At the PET-OMat-S (machine-learned potential) level, ordered Zr₀.₂₅Ti₀.₇₅Si₀.₅Ge₀.₅ (space group Pmmm) (at a pressure of 12 GPa) shows an average volume per atom of 14.9 Å³ per atom.
At the PBEsol+D3 level, ordered InSe₀.₅S₀.₅ (space group R3m) shows a formation energy of -0.55 eV/atom.
At the revPBE level, CGe₂Si (space group Pmm2) (ε_[010] = +2%, uniaxial) shows a density of states within about 0.2 eV of the Fermi energy of 0.218 states/eV per atom and an average electron speed at the Fermi level of 8.968 10⁵ m/s.
According to PBEsol, Mg₄O₈SiTi (space group F4̄3m) has a static k value of 8.9.
According to r2SCAN+D3(BJ), AgH₂AlCO₅ (space group Imma) (remark: doubtful: it includes the strain energy of another functional's geometry) has a formation energy of -1.61 eV/atom.
At the PET-MAD-S 1.6 (machine-learned potential) level, ZrVSiGe (space group Pmm2) (at 10 GPa) shows an average volume per atom of 15.2 Å³ per atom.
According to PBEsol, tantalum niobium nitride (Ta₂NbN₃) (space group Imm2) (+1.2% isotropic strain within the (001) plane) has an average volume per atom of 11.4 Å³ per atom.
According to TPSS, silver lithium tantalum oxide (AgLiTa₂O₆) (space group R3) has a computed bandgap of 2.49 eV.
According to PET-OMat-S (machine-learned potential), Au₈O₃S (space group P4̄2m) (+1.6% isotropic strain within the (001) plane) has an average volume per atom of 19.7 Å³ per atom.
At the optB88-vdW level, galena (PbS) (space group Fm3̄m) shows an average volume per atom of 27.6 Å³ per atom. Experimentally, PbS (Fm-3m) has a volume of 25.91 Å³/atom (150 K, diffraction).
At the PBE+rVV10L level, calcium titanium oxide (CaTi₂O₅) (space group Pmmn) (at a pressure of 15 GPa) shows a CBM effective mass of 0.79 mₑ.
At the PET-OMAD-S (machine-learned potential) level, zirconium telluride (ZrTe) (space group P6̄m2) shows an average volume per atom of 23.4 Å³ per atom. Measurements on ZrTe (P-6m2) find a volume of 23.68 Å³/atom (diffraction).
According to CHGNet 0.3.0+D3(BJ) (machine-learned potential), FeOCl-type INZr has an average volume per atom of 24.1 Å³ per atom.
At the PBEsol level, ordered Al₁.₅Ga₁.₅N₂As (space group P3m1) shows a density of states within about 0.4 eV of the Fermi energy of 0.148 states/eV per atom.
According to PET-OMat-S (machine-learned potential), Al2PAs (space group Pm) has a Hill shear modulus of 42.71 GPa, an E_VRH of 107.4 GPa, a ν (Hill average) of 0.258, a HV (empirical estimate) of 6.450 GPa, a polycrystalline P-wave velocity of 6.610 km/s and a vt (polycrystal) of 3.777 km/s.
According to PBEsol, CSi (space group P3m1) has a formation energy of 0.47 eV/atom. In experiments on CSi (phase not stated), the formation enthalpy is -66.2 kJ/mol (298 K).
According to r²SCAN, Pb2ZrTiO6 (space group R3m) (+1% biaxial strain in the (0001) plane) has a CBM effective mass of 1.59 mₑ.
According to PBEsol, rock-salt ZrN (space group Fm-3m) (-0.75% uniaxial strain along [001]) (remark: without LO-TO splitting) has a highest-frequency Γ mode without LO–TO splitting of 521 cm^-1.
According to r²SCAN, indium gallium aluminum nitride (InGa₂Al₃N₆) (space group P31m) has an elastic tensor component C33 of 375.7 GPa, an elastic tensor component C44 of 94.55 GPa, a ν (Hill average) of 0.265, a HV (empirical estimate) of 16.31 GPa, a polycrystalline P-wave velocity of 8.181 km/s and a vt (polycrystal) of 4.629 km/s.
According to PBE, PdIn (space group Pm-3m) (+1% biaxial strain in the (001) plane) has a lowest ω_opt(Γ) (< 0 if imaginary) of 127.0 cm^-1.
At the r²SCAN level, Li₃S₂Se (space group P4/mmm) (at a pressure of 10 GPa) shows a density of states within about 0.2 eV of the Fermi energy of 0.240 states/eV per atom.
At the PBEsol level, ordered Hf₀.₂₅Zr₀.₅Ti₀.₂₅O₂ (space group Pmm2) (at a pressure of 12 GPa) shows an average volume per atom of 9.9 Å³ per atom.
According to PW91, cobalt germanide (CoGe) (space group P6₃/mmc) (remark: doubtful: it includes the strain energy of another functional's geometry) has a relative total energy (P213 phase taken as zero) of 15.52 meV per atom.
According to AM05, W2MoGe2Si4 (space group Cm) (-4.5% uniaxial strain along [010]) has a density of states within about 0.2 eV of the Fermi energy of 0.199 states/eV per atom.
At the LDA level, intermetallic NiPt (space group P6̄m2) shows a net magnetic moment μ of 0.48 μB/atom. As measured, Ni0.5Pt0.5 (alloy, Fm-3m) has a saturation moment per atom of 0.22 μB (average moment per atom).
At the r²SCAN level, Ge₉Si₂Sn (space group Cm) (ε_[010] = +1.5%, uniaxial) shows a maximum distance from Sn to its first-shell neighbors of 2.608 Å and a mean transverse normal strain of -0.261 %.
According to PBE, samarium nickel phosphide (Sm₆Ni₁₆P₇) (space group Fm3̄m) has a lattice parameter a of 11.74 Å.
At the PBEsol+D3 level, I₂SSb₂Se (space group Pmn2₁) (+5.4% shear, axes [100] and [001]) (remark: doubtful: the k-points may have missed a band edge, or a crossing of bands) shows a CBM effective mass of 0.33 mₑ.
According to PBE+U, rubidium potassium nickel oxide (Rb₂K₂Ni₂O₅) (space group P2₁/c) has a highest spin moment of any atom of 1.960 μB.
At the PBE level, vanadium nickel germanide (VNiGe) (space group Pnma) shows a highest spin moment of any atom of 0.000 μB.
At the PET-MAD-S 1.6 (machine-learned potential) level, intermetallic Zn₂PdAl (space group F4̄3m) shows a formation energy of -0.34 eV/atom.
According to PBEsol, MgTa2O6 (space group Cmmm) has a computed bandgap of 2.49 eV. When MgTa2O6 (P42/mnm) is measured, the optical gap is 4.28 eV (at an unstated temperature, from the absorption edge in transmission, on a single crystal).